Calculated properties

BaGdO<sub>2</sub> (R-3m, No. 166) was studied in r²SCAN, where its pressure derivative of the highest mode frequency equals 4.8 cm-1/GPa, its mode gamma of the highest-energy phonon equals 1.30, its minimum of −∂ln ω<sub>i</sub>/∂ln V over modes with ω<sub>i</sub> ≥ 50 cm-1 equals 1.3 and its incompressibility equals 104 GPa.

D019 Co<sub>3</sub>Pt (P6<sub>3</sub>/mmc, No. 194) was studied in r²SCAN, where its pressure derivative of the highest mode frequency equals 2.7 cm-1/GPa, its mode gamma of the highest-energy phonon equals 2.36, its minimum of −∂ln ω<sub>i</sub>/∂ln V over modes with ω<sub>i</sub> ≥ 50 cm-1 equals 1.1 and its incompressibility equals 229 GPa.

Within r2SCAN+rVV10, AgIn<sub>3</sub>Sb<sub>2</sub>Te<sub>2</sub> (P-4m2, No. 115) is found to have a pressure derivative of the highest mode frequency of 4.7 cm-1/GPa, a mode gamma of the highest-energy phonon of 1.14, a minimum of −∂ln ω<sub>i</sub>/∂ln V over modes with ω<sub>i</sub> ≥ 50 cm-1 of 1.14 and an incompressibility of 45 GPa.

Ba3Mn2O8 (R-3m) was studied in r2SCAN+U, where its pressure derivative of the highest mode frequency equals 4.3 cm-1/GPa, its mode gamma of the highest-energy phonon equals 0.40, its minimum of −∂ln ω<sub>i</sub>/∂ln V over modes with ω<sub>i</sub> ≥ 50 cm-1 equals 0.09 and its incompressibility equals 78 GPa.

Within r2SCAN+U, CaNi3(P2O7)2 (P21/c) is found to have a pressure derivative of the highest mode frequency of 5.6 cm-1/GPa, a mode gamma of the highest-energy phonon of 0.50, a minimum of −∂ln ω<sub>i</sub>/∂ln V over modes with ω<sub>i</sub> ≥ 50 cm-1 of 0.23 and an incompressibility of 109 GPa.

Within r²SCAN, CrB-type BMn is found to have a pressure derivative of the highest mode frequency of 3.7 cm-1/GPa, a mode gamma of the highest-energy phonon of 1.25 and an incompressibility of 249 GPa.

Within r²SCAN, Co2NbGa (Fm-3m) is found to have a pressure derivative of the highest mode frequency of 2.0 cm-1/GPa, a mode gamma of the highest-energy phonon of 1.80, a minimum of −∂ln ω<sub>i</sub>/∂ln V over modes with ω<sub>i</sub> ≥ 50 cm-1 of 1.8 and an incompressibility of 205 GPa.

Within r²SCAN, HfO<sub>4</sub>Ti (I4<sub>1</sub>/a, No. 88) is found to have a pressure derivative of the highest mode frequency of 3.0 cm-1/GPa, a mode gamma of the highest-energy phonon of 0.81, a minimum of −∂ln ω<sub>i</sub>/∂ln V over modes with ω<sub>i</sub> ≥ 50 cm-1 of -3.6 and an incompressibility of 215 GPa. As measured, HfO4Ti (columbite-type (alpha-PbO2), disordered cations, Pbcn) has a bulk modulus of 147 GPa (ceramic, 300 K, high-pressure x-ray diffraction).

Within r²SCAN, Al<sub>20</sub>Cr<sub>2</sub>La (Fd-3m, No. 227) is found to have a pressure derivative of the highest mode frequency of 7.2 cm-1/GPa, a mode gamma of the highest-energy phonon of 1.57, a minimum of −∂ln ω<sub>i</sub>/∂ln V over modes with ω<sub>i</sub> ≥ 50 cm-1 of 0.6 and an incompressibility of 90 GPa.

O<sub>4</sub>Pd<sub>2</sub>Y (I4<sub>1</sub>/a, No. 88) was studied in r²SCAN, where its pressure derivative of the highest mode frequency equals 3.8 cm-1/GPa, its mode gamma of the highest-energy phonon equals 1.09, its minimum of −∂ln ω<sub>i</sub>/∂ln V over modes with ω<sub>i</sub> ≥ 50 cm-1 equals 0.57 and its incompressibility equals 173 GPa.

Within r²SCAN, orthorhombic In<sub>2</sub>O<sub>12</sub>W<sub>3</sub> is found to have a pressure derivative of the highest mode frequency of 3.8 cm-1/GPa, a mode gamma of the highest-energy phonon of 0.11 and an incompressibility of 29 GPa.

Ca2CrSbO6 (P21/c) was studied in r2SCAN+U, where its pressure derivative of the highest mode frequency equals 5.9 cm-1/GPa, its mode gamma of the highest-energy phonon equals 1.40, its minimum of −∂ln ω<sub>i</sub>/∂ln V over modes with ω<sub>i</sub> ≥ 50 cm-1 equals 0.66 and its incompressibility equals 177 GPa.